Relaxed structures from a DFT study of As on F's site in YOF (R-3m)

They can include metastable forms and reference structures, such as a clean host or a free molecule. Learned potentials proposed many of the starting structures, and made any amorphous part.

A periodic cell (AsF21O22Y22, charge +4), relaxed in r2SCAN with forces of up to 0.21 eV/Å left:
66
Lattice="7.5924 -6.5752 0 -7.5924 -2.1917 6.2998 -1.8981 -7.6711 -6.2998" pbc="T T T"
F -0.002 -8.778 -5.655
Y -1.81 -9.784 -4.581
Y 3.777 -13.138 -4.542
Y 1.874 -9.952 -4.529
O -1.929 -7.637 -4.053
O 0.029 -10.975 -4.002
O 3.798 -10.985 -3.999
O 1.665 -7.825 -3.914
O -0.183 -13.24 -2.445
O 5.683 -9.674 -2.448
O -1.843 -9.821 -2.291
O -3.813 -6.557 -2.262
O -0.039 -6.561 -2.277
O 1.881 -9.91 -2.215
O -5.671 -9.812 -2.213
Y -1.92 -7.642 -1.855
Y -0.032 -10.997 -1.757
Y 0.027 -4.377 -1.799
Y -3.758 -10.867 -1.663
Y 3.805 -10.919 -1.742
Y 1.812 -7.718 -1.654
Y -5.748 -7.646 -1.742
Y 5.7 -7.641 -1.644
F -5.659 -12.094 -0.66
F 1.78 -12.14 -0.67
F -1.883 -12.021 -0.662
F -7.616 -8.722 -0.667
F 1.861 -5.497 -0.67
F -1.858 -5.316 -0.669
F 0.052 -2.28 -0.717
F 3.801 -8.765 -0.615
F -0.032 -8.762 -0.532
F -3.754 -8.743 -0.547
F -1.956 -14.234 0.628
F 5.729 -7.609 0.614
F 3.798 -4.427 0.633
F -3.802 -4.423 0.707
F -3.81 -10.989 0.795
F 0.037 -10.994 0.832
F -5.709 -7.72 0.802
F 1.901 -7.654 0.821
F 0.028 -4.363 0.826
As -1.913 -7.632 1.082
Y -1.917 -12.171 1.659
Y -7.674 -8.778 1.716
Y -5.7 -5.552 1.67
Y 1.965 -5.417 1.65
Y -1.9 -4.98 1.739
Y -4.198 -9.026 1.793
Y 0.397 -9.008 1.791
Y 3.847 -8.647 1.77
O -1.903 -9.246 1.855
O -0.528 -6.873 1.95
O -3.315 -6.864 1.96
O -7.622 -6.599 2.267
O 3.797 -6.516 2.31
O 2.139 -9.999 2.359
O -1.863 -3.003 2.356
O -5.54 -5.642 3.877
O -1.886 -5.375 3.934
O -3.858 -8.833 3.973
O 0.073 -8.833 3.969
Y -3.72 -6.614 4.593
Y -0.052 -6.62 4.588
Y -5.59 -3.352 4.623
F -1.898 -7.656 5.544

A periodic cell (AsF21O22Y22, charge +6), relaxed in r2SCAN with forces of up to 0.18 eV/Å left:
66
Lattice="7.5924 -6.5752 0 -7.5924 -2.1917 6.2998 -1.8981 -7.6711 -6.2998" pbc="T T T"
F 0.116 -8.865 -5.587
Y 3.781 -13.144 -4.455
Y 1.871 -9.914 -4.458
Y -1.817 -9.825 -4.513
O -0.014 -11.032 -3.958
O 3.804 -10.948 -3.974
O -1.905 -7.663 -3.985
O 1.838 -7.704 -3.875
O -0.175 -13.279 -2.357
O 5.704 -9.693 -2.366
O -1.86 -9.827 -2.277
O -0.029 -6.528 -2.274
O 1.836 -9.901 -2.226
O -5.663 -9.823 -2.233
O -3.838 -6.55 -2.237
Y 3.753 -10.93 -1.751
Y -5.739 -7.627 -1.756
Y -1.918 -7.624 -1.769
Y 0.034 -4.352 -1.814
Y -0.05 -11.025 -1.747
Y -3.731 -10.805 -1.704
Y 1.737 -7.743 -1.68
Y -1.862 -14.262 -1.425
Y 5.705 -7.733 -1.434
F -5.479 -12.123 -0.777
F 3.732 -8.545 -0.757
F -1.906 -5.383 -0.804
F 0.115 -2.029 -0.831
F -2.065 -12.113 -0.739
F 1.821 -12.094 -0.67
F -7.794 -8.993 -0.728
F -3.756 -8.724 -0.72
F -0.065 -8.736 -0.697
F 2.029 -5.64 -0.704
F -5.827 -7.731 0.64
F -3.85 -4.254 0.649
F 0.075 -4.31 0.598
F -3.806 -10.986 0.735
F -0.054 -11.03 0.692
F -1.861 -14.198 0.799
F 5.721 -7.792 0.781
F 1.905 -7.694 0.778
F 3.731 -4.358 0.793
Y -1.9 -5.123 1.39
Y 0.263 -8.971 1.495
Y -4.122 -8.923 1.465
Y -1.927 -12.099 1.733
O -1.936 -9.186 1.712
O -0.585 -6.884 1.702
O -3.312 -6.839 1.747
Y -5.692 -5.534 1.689
Y 1.901 -5.481 1.716
Y -7.641 -8.784 1.786
Y 3.809 -8.712 1.823
O -7.571 -6.54 2.286
O 3.765 -6.545 2.305
O 1.938 -9.958 2.421
O -1.868 -3.26 2.401
As -1.922 -7.646 2.723
O -3.287 -8.474 3.716
O -0.548 -8.462 3.698
O -1.898 -6.084 3.726
O -5.511 -5.634 3.944
Y -5.464 -3.431 4.643
Y -3.818 -6.601 4.883
F -1.899 -7.699 5.852

A periodic cell (AsF21O22Y22, charge +5, atomic moments summing to 0.9 μB), relaxed in r2SCAN with forces of up to 0.31 eV/Å left:
66
Lattice="7.5924 -6.5752 0 -7.5924 -2.1917 6.2998 -1.8981 -7.6711 -6.2998" pbc="T T T"
F 0.028 -8.824 -5.644
Y -1.834 -9.82 -4.564
Y 3.776 -13.148 -4.508
Y 1.876 -9.915 -4.536
O 0.011 -10.993 -4.012
O 3.795 -10.97 -3.998
O -1.908 -7.658 -4.012
O 1.774 -7.743 -3.984
O -0.153 -13.238 -2.401
O -1.875 -9.857 -2.321
O 1.868 -9.872 -2.264
O 5.672 -9.741 -2.348
O -3.827 -6.578 -2.265
O -0.006 -6.553 -2.294
O -5.658 -9.842 -2.233
Y -0.026 -10.991 -1.789
Y 3.745 -10.959 -1.758
Y -3.742 -10.926 -1.754
Y -1.91 -7.655 -1.809
Y 1.866 -7.681 -1.75
Y -5.73 -7.648 -1.761
Y 0.033 -4.378 -1.793
Y -1.86 -14.185 -1.462
Y 5.633 -7.737 -1.5
F 0.056 -2.119 -0.807
F -5.614 -12.1 -0.736
F 1.804 -12.097 -0.709
F -1.923 -12.036 -0.654
F -7.685 -8.849 -0.705
F -0.057 -8.751 -0.707
F -3.699 -8.742 -0.655
F -1.904 -5.454 -0.735
F 1.924 -5.504 -0.701
F 3.766 -8.751 -0.621
F -3.789 -10.996 0.727
F -0.007 -11.022 0.722
F -5.748 -7.682 0.684
F 5.717 -7.69 0.714
F 1.897 -7.633 0.728
F -3.874 -4.406 0.68
F 0.032 -4.352 0.67
F 3.758 -4.387 0.689
F -1.888 -14.2 0.763
Y 0.306 -8.973 1.473
Y -4.109 -8.945 1.548
Y -1.93 -5.12 1.493
Y -1.931 -12.106 1.744
O -0.604 -6.914 1.746
Y -5.721 -5.535 1.693
Y 1.943 -5.438 1.672
Y -7.644 -8.78 1.754
Y 3.813 -8.698 1.792
O -1.912 -9.278 1.912
O -3.349 -6.851 2.017
O -7.603 -6.559 2.288
O 3.773 -6.542 2.293
O -1.893 -3.168 2.306
O 1.979 -9.937 2.358
As -1.809 -7.693 2.815
O -0.258 -8.566 3.791
O -3.743 -8.795 3.93
O -5.549 -5.588 3.918
O -1.81 -5.59 3.862
Y -5.557 -3.366 4.605
Y -3.791 -6.614 4.706
F -1.899 -7.659 5.741

A periodic cell (AsF21O22Y22), relaxed in r2SCAN with forces of up to 0.33 eV/Å left:
66
Lattice="7.5924 -6.5752 0 -7.5924 -2.1917 6.2998 -1.8981 -7.6711 -6.2998" pbc="T T T"
F 0.012 -8.81 -5.618
Y -1.848 -9.868 -4.589
Y 3.816 -13.156 -4.54
Y 1.911 -9.927 -4.509
O 0.05 -10.994 -3.977
O 1.833 -7.768 -3.965
O -1.898 -7.698 -4.039
O 1.95 -14.198 -3.94
O 3.803 -11.02 -3.925
O 5.703 -9.765 -2.376
O -0.02 -13.209 -2.295
O -1.84 -9.894 -2.32
O 0.017 -6.573 -2.313
O 1.894 -9.869 -2.211
O -3.683 -6.635 -2.205
Y -3.795 -11.024 -1.762
Y -1.791 -7.754 -1.823
Y 0.076 -4.333 -1.812
Y 0.003 -11.015 -1.73
Y 1.902 -7.682 -1.704
Y 5.688 -7.652 -1.749
Y 3.861 -10.943 -1.649
Y -5.663 -7.712 -1.647
F -5.67 -12.076 -0.683
F -1.904 -12.06 -0.694
F 1.772 -12.051 -0.733
F -3.911 -9.13 -0.745
F -7.638 -8.821 -0.703
F 3.827 -8.713 -0.727
F 1.896 -5.465 -0.69
F -1.657 -5.083 -0.739
F 0.027 -2.223 -0.71
F -0.089 -8.672 -0.566
As -3.423 -6.768 0.301
F -1.9 -14.24 0.691
F -0.001 -10.951 0.683
F -5.908 -7.817 0.746
F 1.96 -7.663 0.703
F 5.708 -7.667 0.665
F 3.82 -4.411 0.673
F -3.806 -11.096 0.772
F 0.124 -4.336 0.775
F -3.849 -4.102 0.754
Y -1.895 -12.058 1.728
Y -3.891 -8.956 1.745
Y -7.617 -8.791 1.735
Y -5.674 -5.461 1.671
Y -1.746 -5.331 1.729
Y 0.043 -8.801 1.763
Y 3.808 -8.704 1.765
Y 1.938 -5.497 1.75
O -1.903 -9.787 2.207
O -0.008 -6.616 2.23
O 1.864 -9.866 2.304
O -3.715 -6.62 2.279
O -7.58 -6.548 2.274
O -1.857 -3.212 2.31
O -5.598 -5.486 3.948
O -3.824 -8.776 4.007
O -0.006 -8.785 4.014
O -1.869 -5.516 3.992
O -3.839 -2.216 3.975
Y -3.759 -6.595 4.569
Y 0.007 -6.615 4.562
Y -5.678 -3.307 4.562
F -1.891 -7.672 5.624

A periodic cell (AsF21O22Y22, charge +4), relaxed in r2SCAN with forces of up to 0.25 eV/Å left:
66
Lattice="7.5924 -6.5752 0 -7.5924 -2.1917 6.2998 -1.8981 -7.6711 -6.2998" pbc="T T T"
F -0.029 -8.783 -5.672
Y 1.86 -9.917 -4.553
Y -1.84 -9.807 -4.584
Y 3.778 -13.144 -4.518
O 0.008 -10.982 -4.018
O 3.784 -10.967 -4.013
O 1.745 -7.771 -4.011
O -1.921 -7.649 -4.011
O -0.167 -13.238 -2.424
O 5.676 -9.735 -2.387
O -1.883 -9.852 -2.325
O 1.861 -9.881 -2.256
O -5.676 -9.825 -2.252
O -3.825 -6.563 -2.263
O -0.01 -6.562 -2.304
Y -0.05 -10.987 -1.784
Y -3.772 -10.928 -1.762
Y 3.761 -10.94 -1.764
Y -1.91 -7.657 -1.808
Y -5.739 -7.647 -1.765
Y 0.028 -4.387 -1.806
Y 1.851 -7.687 -1.747
Y 5.694 -7.7 -1.585
F -5.669 -12.088 -0.678
F -1.895 -12.063 -0.673
F 1.767 -12.104 -0.714
F -7.612 -8.733 -0.663
F -1.87 -5.464 -0.718
F 1.898 -5.473 -0.696
F 0.027 -2.251 -0.74
F 3.8 -8.769 -0.632
F -3.691 -8.722 -0.632
F -0.101 -8.736 -0.635
F -3.842 -4.475 0.64
F -1.913 -14.222 0.701
F -3.774 -11 0.712
F -5.699 -7.667 0.719
F 1.89 -7.624 0.725
F 5.73 -7.641 0.656
F 0.04 -4.395 0.719
F 3.754 -4.398 0.687
F -0.016 -11.002 0.755
Y -1.907 -5.108 1.541
Y -4.114 -8.98 1.577
Y 0.317 -8.963 1.58
Y -1.927 -12.135 1.7
Y -7.653 -8.785 1.73
Y -5.724 -5.527 1.666
Y 1.934 -5.439 1.671
Y 3.826 -8.678 1.753
O -0.542 -6.889 1.928
O -1.9 -9.3 1.998
O -3.308 -6.877 1.98
O 2.059 -9.963 2.275
O -7.615 -6.578 2.265
O 3.779 -6.531 2.288
O -1.892 -3.118 2.262
As -1.901 -7.674 2.866
O -3.854 -8.82 3.928
O 0.077 -8.804 3.923
O -5.565 -5.59 3.886
O -1.887 -5.412 3.891
Y -5.63 -3.322 4.56
Y -3.797 -6.576 4.709
Y 0.001 -6.583 4.721
F -1.909 -7.641 5.728

A periodic cell (AsF21O22Y22, charge +3, atomic moments summing to 0.8 μB), relaxed in r2SCAN with forces of up to 0.32 eV/Å left:
66
Lattice="7.5924 -6.5752 0 -7.5924 -2.1917 6.2998 -1.8981 -7.6711 -6.2998" pbc="T T T"
F 0.007 -8.771 -5.654
Y 3.742 -13.137 -4.601
Y 1.873 -9.888 -4.594
Y -1.879 -9.813 -4.625
O -0.016 -10.981 -4.073
O -1.928 -7.641 -4.097
O 3.757 -10.961 -4.016
O 1.844 -7.706 -4.014
O -1.885 -9.847 -2.376
O -0.074 -13.145 -2.343
O 1.839 -9.866 -2.282
O -3.842 -6.6 -2.345
O -0.019 -6.574 -2.343
O 5.663 -9.955 -2.228
O -5.67 -9.805 -2.246
Y -1.926 -7.652 -1.887
Y -0.034 -10.954 -1.822
Y 3.719 -11.008 -1.751
Y 1.862 -7.667 -1.767
Y -5.738 -7.633 -1.767
Y 0.036 -4.417 -1.764
Y -3.771 -10.871 -1.714
Y 5.594 -7.827 -1.648
Y -1.87 -14.067 -1.538
F -7.72 -8.804 -0.755
F 0.016 -2.075 -0.814
F -5.705 -12.052 -0.723
F 1.899 -12.107 -0.713
F 3.741 -8.764 -0.698
F -0.168 -8.712 -0.66
F 1.862 -5.527 -0.679
F -1.9 -11.973 -0.642
F -1.937 -5.733 -0.559
F -3.542 -8.672 -0.545
F 0.081 -11.071 0.6
F -5.725 -7.763 0.628
F 5.657 -7.673 0.64
F 3.76 -4.391 0.626
F -3.816 -4.314 0.632
F -0.067 -4.313 0.631
F -1.894 -14.186 0.702
F -3.849 -10.963 0.676
F 1.872 -7.729 0.682
Y 0.292 -9.099 1.469
Y -1.993 -5.172 1.649
Y -3.935 -8.878 1.706
Y -7.614 -8.774 1.701
Y 3.808 -8.691 1.746
Y -5.654 -5.594 1.71
Y 1.883 -5.451 1.664
Y -1.926 -12.111 1.777
O -3.731 -6.595 2.155
O -0.176 -6.594 2.17
O 2.006 -9.964 2.328
O -1.875 -9.936 2.259
O -7.584 -6.577 2.28
O 3.73 -6.537 2.257
O -1.917 -3.145 2.284
As -1.478 -7.745 2.839
O -0.126 -8.638 3.76
O -3.82 -8.81 3.988
O -5.641 -5.548 3.993
O -1.869 -5.355 3.984
Y -3.751 -6.587 4.549
Y -5.605 -3.342 4.583
F -1.857 -7.651 5.655

A periodic cell (AsF43O44Y44, charge +3, atomic moments summing to 0.7 μB), relaxed in r2SCAN:
132
Lattice="-1.8981 -1.0959 12.5995 -11.3886 2.1917 -6.2998 3.7962 -10.9587 -6.2998" pbc="T T T"
O -7.57 -8.75 -10.348
O -5.672 -7.667 -8.595
O -7.574 -4.445 -8.526
Y -7.583 -8.753 -8.149
Y -3.759 -8.731 -8.061
Y -5.654 -5.488 -8.009
F -1.892 -9.857 -6.956
F -9.494 -3.266 -6.997
F -3.799 -6.605 -6.931
F -7.584 -6.807 -6.82
F -7.585 -2.083 -5.658
F -3.785 -8.822 -5.597
F 0.022 -8.773 -5.603
F -5.719 -5.461 -5.558
F -1.9 -5.498 -5.591
F -9.487 -5.389 -5.641
F -9.487 1.083 -5.621
Y -1.796 -9.875 -4.556
Y 1.919 -9.845 -4.59
Y 0.015 -6.586 -4.57
Y -3.755 -6.542 -4.568
Y -7.68 -6.256 -4.604
Y -9.543 -3.208 -4.59
Y -5.664 -3.214 -4.549
Y -7.589 0.029 -4.544
O -5.829 -7.698 -4.085
O -1.908 -7.677 -4.01
O 1.917 -7.66 -4.015
O -3.786 -4.387 -4.006
O -7.617 -4.212 -4.008
O -9.496 -1.066 -4.021
O -5.707 -1.053 -3.972
As -7.137 -8.839 -3.444
O -5.793 -9.732 -2.525
O -1.86 -9.867 -2.27
O 1.921 -9.848 -2.318
O -3.832 -6.571 -2.3
O -0.003 -6.602 -2.295
O -7.536 -6.444 -2.294
O -9.514 -3.253 -2.295
O -5.668 -3.26 -2.283
O -1.887 -3.287 -2.279
O -11.394 0.007 -2.317
O -7.63 0.038 -2.25
O -3.797 0.012 -2.261
Y -9.515 -1.102 -1.781
Y 0.05 -10.932 -1.713
Y -1.89 -7.678 -1.737
Y 1.888 -7.674 -1.749
Y -9.459 -7.644 -1.73
Y -0.017 -4.422 -1.731
Y -7.597 -4.277 -1.701
Y -3.777 -4.334 -1.719
Y -5.695 -1.07 -1.696
Y -1.93 -1.099 -1.694
Y -5.632 -7.471 -1.502
F -3.889 -8.817 -0.738
F 0.028 -8.77 -0.664
F -9.455 -5.456 -0.677
F -1.909 -5.503 -0.702
F -7.556 -2.178 -0.677
F -3.78 -2.188 -0.664
F -0.01 -2.211 -0.674
F -7.504 -8.747 -0.622
F -5.664 -5.409 -0.625
F -9.637 1.144 -0.638
F -9.405 -1.229 0.645
F 0.003 -10.997 0.695
F -9.453 -7.652 0.665
F -1.932 -7.697 0.653
F -5.639 -7.614 0.735
F -7.549 -4.378 0.717
F -3.771 -4.378 0.706
F -0.024 -4.372 0.678
F -5.659 -1.123 0.714
F -1.887 -1.092 0.695
Y -9.16 0.762 1.472
Y -7.569 -8.742 1.742
Y -0.009 -8.747 1.726
Y -1.9 -5.474 1.744
Y -11.385 -2.265 1.738
Y -0.022 -2.193 1.733
Y -3.758 -8.764 1.763
Y -9.464 -5.501 1.751
Y -5.646 -5.47 1.811
Y -7.506 -2.313 1.788
Y -3.754 -2.191 1.771
O 1.943 -9.825 2.205
O -11.327 -0.035 2.248
O -1.875 -9.853 2.31
O -5.672 -9.84 2.281
O -7.559 -6.563 2.317
O -3.766 -6.578 2.328
O -0.006 -6.574 2.285
O -9.469 -3.322 2.333
O -1.891 -3.295 2.314
O -7.467 -0.105 2.339
O -3.756 0.001 2.31
O -5.621 -3.302 2.37
O -3.772 -8.768 4.022
O 0.054 -8.777 4.003
O -1.872 -5.477 4.03
O -11.394 -2.209 4.023
O -5.665 -5.494 4.064
O -7.555 -2.227 4.057
O -3.719 -2.154 4.096
Y -1.866 -9.86 4.58
Y -3.755 -6.577 4.595
Y 0.017 -6.58 4.57
Y -9.465 -3.325 4.59
Y -5.639 -3.298 4.636
Y -1.861 -3.306 4.59
Y -7.488 -0.06 4.608
Y -11.469 -0.137 4.673
F -9.47 -0.948 5.523
F 0.038 -10.947 5.611
F -1.868 -7.683 5.622
F -3.773 -4.396 5.649
F 0.003 -4.353 5.65
F -5.688 -1.08 5.623
F -7.573 -4.397 5.651
F -1.632 -0.952 5.8
F 0.021 -6.574 6.991
F -5.688 -3.261 7.018
F -1.923 -3.265 7.022
F -7.572 0.004 6.989
Y -2.04 -1.159 8.05
Y -3.792 -4.398 8.051
Y -5.716 -1.077 8.068
O -1.891 -5.498 8.595
O -3.84 -2.203 8.63
O -1.896 -1.126 10.324

A periodic cell (AsF21O22Y22, charge +2), relaxed in r2SCAN with forces of up to 0.22 eV/Å left:
66
Lattice="7.5924 -6.5752 0 -7.5924 -2.1917 6.2998 -1.8981 -7.6711 -6.2998" pbc="T T T"
F -0.023 -8.761 -5.646
Y 3.742 -13.136 -4.605
Y 1.866 -9.885 -4.606
Y -1.893 -9.802 -4.63
O -0.022 -10.972 -4.075
O -1.939 -7.635 -4.084
O 3.743 -10.964 -4.013
O 1.841 -7.709 -4.017
O -1.89 -9.839 -2.379
O -0.019 -13.127 -2.294
O 1.841 -9.876 -2.277
O -5.693 -9.784 -2.255
O -3.834 -6.593 -2.343
O -0.027 -6.584 -2.348
O 3.714 -6.617 -2.294
O 5.664 -9.967 -2.211
Y -1.926 -7.65 -1.868
Y -0.042 -10.959 -1.829
Y 1.844 -7.672 -1.762
Y -5.737 -7.625 -1.754
Y 3.727 -10.997 -1.738
Y -3.796 -10.845 -1.693
Y 5.594 -7.765 -1.706
Y 0.031 -4.423 -1.749
Y -1.918 -14.059 -1.616
F -7.746 -8.802 -0.76
F 0.005 -2.031 -0.843
F 1.941 -12.097 -0.676
F -5.75 -12.006 -0.689
F -1.929 -11.972 -0.665
F -0.149 -8.756 -0.701
F 3.734 -8.738 -0.698
F 1.817 -5.55 -0.641
F -3.551 -8.664 -0.536
F -1.904 -5.764 -0.521
F 0.04 -11.187 0.579
F -5.728 -7.786 0.628
F 5.659 -7.671 0.635
F 3.784 -4.39 0.601
F -3.762 -4.306 0.61
F -0.095 -4.252 0.611
F -1.913 -14.196 0.692
F -3.85 -10.964 0.683
F 1.825 -7.742 0.72
Y 0.318 -9.238 1.416
Y -3.901 -8.882 1.744
Y -7.626 -8.781 1.687
Y 3.812 -8.69 1.731
Y -5.642 -5.639 1.719
Y 1.879 -5.446 1.688
Y -1.987 -5.166 1.709
Y -1.937 -12.142 1.782
O -3.739 -6.606 2.151
O -1.919 -10.004 2.314
O 2.072 -10.036 2.304
O -7.586 -6.599 2.293
O 3.736 -6.534 2.253
O -1.922 -3.12 2.3
O -0.105 -6.321 2.372
As -1.351 -7.748 2.677
O -0.004 -8.666 3.623
O -5.646 -5.569 4.006
O -1.959 -5.278 4.044
Y -3.707 -6.598 4.516
Y -5.624 -3.334 4.546
F -1.824 -7.693 5.632

A periodic cell (AsF43O44Y44, charge +2), relaxed in r2SCAN with forces of up to 0.23 eV/Å left:
132
Lattice="-1.8981 -1.0959 12.5995 -11.3886 2.1917 -6.2998 3.7962 -10.9587 -6.2998" pbc="T T T"
O -7.564 -8.748 -10.353
O -5.666 -7.671 -8.604
O -7.573 -4.458 -8.527
Y -7.577 -8.757 -8.148
Y -3.754 -8.736 -8.072
Y -5.653 -5.492 -8.013
F -1.911 -9.85 -6.956
F -9.49 -3.276 -6.996
F -3.792 -6.617 -6.93
F -7.577 -6.817 -6.813
F -7.577 -2.074 -5.68
F -3.846 -8.829 -5.571
F 0.02 -8.775 -5.614
F -1.888 -5.493 -5.604
F -9.48 -5.387 -5.643
F -5.727 -5.42 -5.603
F -9.481 1.087 -5.637
Y -1.793 -9.878 -4.567
Y 1.926 -9.847 -4.606
Y 0.01 -6.591 -4.573
Y -7.667 -6.251 -4.569
Y -9.539 -3.214 -4.604
Y -5.657 -3.215 -4.56
Y -7.581 0.031 -4.577
Y -3.763 -6.535 -4.542
O -1.904 -7.682 -4.021
O 1.92 -7.672 -4.024
O -3.784 -4.374 -4.01
O -7.61 -4.191 -4.018
O -9.484 -1.066 -4.044
O -5.695 -1.05 -3.998
O -5.764 -7.399 -3.877
As -7 -8.83 -3.642
O -5.672 -9.765 -2.67
O -1.854 -9.861 -2.286
O 1.928 -9.853 -2.322
O 0.009 -6.603 -2.301
O -3.763 -6.54 -2.254
O -9.518 -3.25 -2.311
O -1.877 -3.284 -2.29
O -5.66 -3.249 -2.294
O -11.39 0.003 -2.341
O -7.615 0.03 -2.281
O -3.799 0.015 -2.279
O -7.631 -6.365 -2.246
Y -9.41 -7.67 -1.78
Y -9.514 -1.104 -1.82
Y 0.051 -10.938 -1.722
Y -1.887 -7.67 -1.738
Y 1.892 -7.681 -1.75
Y -0.002 -4.408 -1.732
Y -7.601 -4.256 -1.698
Y -3.768 -4.334 -1.719
Y -5.687 -1.072 -1.716
Y -1.922 -1.095 -1.71
Y -5.673 -7.465 -1.589
F -3.901 -8.82 -0.757
F -7.465 -8.78 -0.651
F 0.036 -8.776 -0.668
F -1.866 -5.481 -0.683
F -5.66 -5.409 -0.651
F -7.542 -2.153 -0.68
F -3.76 -2.193 -0.677
F 0.014 -2.195 -0.701
F -9.602 1.089 -0.7
F -9.501 -5.419 -0.643
F -9.431 -7.667 0.641
F -1.93 -7.703 0.639
F -9.438 -1.342 0.608
F 0.011 -11.004 0.678
F -5.644 -7.616 0.718
F -7.538 -4.395 0.701
F -3.766 -4.386 0.696
F -0.003 -4.357 0.676
F -5.612 -1.141 0.681
F -1.875 -1.097 0.687
Y -9.153 0.627 1.409
Y -3.758 -8.766 1.734
Y 0.001 -8.753 1.719
Y -7.561 -8.746 1.719
Y -9.467 -5.515 1.735
Y -1.892 -5.477 1.732
Y -11.398 -2.288 1.745
Y -0.008 -2.185 1.704
Y -5.641 -5.496 1.788
Y -7.486 -2.352 1.778
Y -3.746 -2.193 1.756
O 1.934 -9.827 2.184
O -1.87 -9.855 2.292
O -5.666 -9.843 2.268
O -7.562 -6.569 2.307
O -3.759 -6.585 2.313
O -0.005 -6.572 2.271
O -9.46 -3.349 2.327
O -1.883 -3.298 2.296
O -7.403 -0.169 2.296
O -11.372 -0.11 2.268
O -3.746 0.001 2.301
O -5.606 -3.322 2.357
O -3.769 -8.775 4.005
O 0.064 -8.783 3.988
O -5.664 -5.506 4.049
O -1.877 -5.485 4.015
O -11.378 -2.223 4.027
O -7.556 -2.237 4.041
O -3.718 -2.158 4.077
Y -1.851 -9.861 4.563
Y -3.753 -6.585 4.585
Y 0.021 -6.593 4.562
Y -9.466 -3.327 4.578
Y -5.64 -3.303 4.622
Y -1.858 -3.314 4.575
Y -11.447 -0.07 4.583
Y -7.499 -0.042 4.557
F -9.465 -0.921 5.493
F 0.024 -10.948 5.612
F -1.869 -7.693 5.608
F -7.56 -4.383 5.629
F -3.779 -4.401 5.628
F -0.014 -4.368 5.622
F -5.688 -1.083 5.598
F -1.646 -0.972 5.771
F -0.012 -6.578 6.994
F -5.678 -3.261 7
F -1.931 -3.282 6.998
F -7.561 0.003 6.968
Y -3.787 -4.395 8.043
Y -5.701 -1.075 8.045
Y -1.999 -1.162 8.053
O -1.902 -5.505 8.6
O -3.83 -2.202 8.61
O -1.935 -1.129 10.314

A periodic cell (AsF21O22Y22, charge +4), relaxed in r2SCAN with forces of up to 0.24 eV/Å left:
66
Lattice="7.5924 -6.5752 0 -7.5924 -2.1917 6.2998 -1.8981 -7.6711 -6.2998" pbc="T T T"
F 0.015 -8.803 -5.662
Y 1.897 -9.882 -4.592
Y -1.857 -9.843 -4.588
Y 3.767 -13.126 -4.543
O 0.026 -10.977 -4.065
O -1.921 -7.66 -4.055
O 3.798 -10.947 -4.012
O 1.789 -7.708 -4.022
O -0.158 -13.207 -2.427
O -1.877 -9.86 -2.35
O 1.871 -9.869 -2.298
O 5.655 -9.787 -2.298
O -3.835 -6.587 -2.308
O -0.024 -6.555 -2.31
O -5.659 -9.815 -2.22
Y -0.015 -10.981 -1.836
Y 3.734 -10.985 -1.754
Y -1.918 -7.652 -1.846
Y 1.848 -7.677 -1.777
Y -5.743 -7.638 -1.769
Y 0.017 -4.391 -1.755
Y -3.75 -10.917 -1.736
Y 5.556 -7.794 -1.47
Y -1.856 -14.095 -1.438
F -0.002 -2.109 -0.759
F -5.628 -12.08 -0.747
F 1.832 -12.1 -0.748
F -7.702 -8.8 -0.699
F -0.073 -8.768 -0.745
F -1.937 -5.55 -0.67
F 1.906 -5.491 -0.72
F -1.891 -11.983 -0.619
F 3.742 -8.785 -0.613
F -3.609 -8.668 -0.572
F -5.776 -7.713 0.64
F -3.855 -4.366 0.64
F 3.793 -4.391 0.632
F 0.042 -11.063 0.65
F -3.784 -10.932 0.744
F 5.674 -7.677 0.725
F 1.915 -7.637 0.691
F -0.02 -4.411 0.715
F -1.899 -14.161 0.768
Y 0.381 -9.047 1.392
Y 1.967 -5.416 1.616
Y -2.021 -5.224 1.611
Y -7.643 -8.768 1.736
Y -4.059 -8.837 1.653
O -0.602 -7.019 1.704
Y -5.673 -5.573 1.724
Y -1.918 -12.057 1.776
Y 3.824 -8.707 1.802
O -1.814 -9.472 2.03
O -3.735 -6.643 2.157
O 2.028 -9.955 2.34
O -7.613 -6.554 2.309
O 3.765 -6.53 2.279
O -1.911 -3.188 2.292
As -1.553 -7.886 2.942
O -0.072 -8.589 3.779
O -1.762 -5.443 3.927
O -3.823 -8.881 3.981
O -5.631 -5.538 3.995
Y -3.756 -6.607 4.531
Y -5.599 -3.342 4.597
F -1.852 -7.686 5.686
